DFT-LDA run on C15 HfZn2 [Fd-3m] finished: formation energy from the elements = -0.3 eV atom⁻¹
HSE06 with spin-orbit coupling run on PbVO3Cl [Pnma, No. 62], after r2SCAN+rVV10 structural relaxation finished: calculated minimum direct band gap = 3.28 eV [observed: band gap 2.25 eV (powder, diffuse reflectance)]